DFT results

crystal  symmetry  system  method  remark  result  lab value
Ga3AsN2  Cmc21  -  WC  doubtful: it includes the strain energy of another functional's geometry  formation enthalpy -0.29 eV atom⁻¹  -
TiInO3  R3c  -  SevenNet-0 (machine-learned potential)  -  formation enthalpy -2.23 eV atom⁻¹  -
orthorhombic germanium(II) sulfide  Pnma  -  rev-vdW-DF2  -  cell volume per atom 20.9 A^3/atom  volume 20.48 Å³/atom (diffraction)
Mn5Si3-type pentavanadium trisilicide  -  -  DFT (PBE)  -  mean density of states in a window of roughly ±0.4 eV centred on EF 0.951 states/eV per atom; electron spin polarization in an energy window around EF 1.14 %; highest spin magnetic moment among all atomic sites 0.249 μ_B  -
Si₂CGe  P3m1  Bi-for-Ge substitution (Bi_Ge), 1/9 substitution  DFT (PBEsol)  -  substitutional energy 2.51 eV  -
Ga₆AlInP₆As₂  P1  -  DFT (PBEsol)  -  mean In–neighbor distance (4 nearest neighbors) 2.511 angstrom  -
Ge4SSe3  -  sheet  DFT-LDA  -  electron affinity 3.54 eV  -
Zn4TeSe3  P-43m  -  DFT (PBE)  -  cell volume per atom 25.1 A^3/atom  -
NbW₂MoSe₈  Pmm2  neutral Se vacancy (V_Se) (next to 1 Mo and 2 W), supercell size: 24 atoms, reference: pure elements  rev-vdW-DF2  -  formation energy 3.28 eV  -
CaCo₂S₄  Fd3̄m  -  PET-OMat-S (machine-learned potential)  -  cell volume per atom 18.5 A^3/atom  -
lithium titanosilicate  P4/nmm  neutral Si vacancy (V_Si), supercell size: 36 atoms, reference: pure elements  MACE-MPA-0 (machine-learned potential)  -  formation energy 14.12 eV  -
IrCuAl₄(100) slab  I422  9.0 Å thick film  DFT (PBE)  -  mean density of states in a window of roughly ±0.2 eV centred on EF 0.400 states/eV per atom  -
TiSiO4  P2/c  (001) surface, 6.7 Å film  DFT (PBEsol)  -  electron affinity 4.28 eV  -
In₃GaSe₃S  P3m1  Hg-for-Ga substitution (Hg_Ga), 1/4 substitution  PBE+D3  doubtful  total magnetic moment per cell 0.154 μ_B; highest spin magnetic moment among all atomic sites 0.007 μ_B  -
diamond cubic elemental silicon  -  -  r2SCAN meta-GGA  -  cell volume per atom 20.1 A^3/atom  volume 20.02 Å³/atom (298 K, diffraction)
nickel trialuminide  C2/m  -  DFT-LDA  -  mean density of states in a window of roughly ±0.4 eV centred on EF 0.357 states/eV per atom  -
TiZr₂N₃  P3̄m1  -  MACE-MPA-0 (machine-learned potential)  -  cell volume per atom 11.4 A^3/atom  -
Pt₃PdGeSi₃  Pm  Sb-for-Si substitution (Sb_Si) (next to 1 Pd, 5 Pt and 2 Si), 1/12 substitution  r2SCAN meta-GGA  -  mean density of states in a window of roughly ±0.4 eV centred on EF 0.255 states/eV per atom  -
MnFe2Ni3  P2/m  -  PET-OMat-S (machine-learned potential)  without LO-TO splitting  maximum zone-center phonon frequency (no LO-TO splitting) 276 cm^-1  -
SnSSe  P2/m  I-for-Se substitution (I_Se), 1/8 substitution  PET-OMat-S+D3(BJ) (machine-learned potential)  -  substitutional energy -0.17 eV  -
Li₇Ag₂N₃  R3̄m  -  PET-MAD-S 1.6 (machine-learned potential)  -  cell volume per atom 11.6 A^3/atom  -
wulfenite (lead molybdenum oxide)  -  (001) surface plane, 15.4 Å thick film  rev-vdW-DF2  -  electron affinity 4.71 eV  -
MgHg₂(001) slab  C2/m  13.5 Å thick film  DFT (PBE)  doubtful: it includes the strain energy of another functional's geometry  surface energy per unit area 0.95 J m⁻²  -
Re4S3Se2Te3  Cm  -  HSEsol  -  calculated energy gap 0.00 eV  -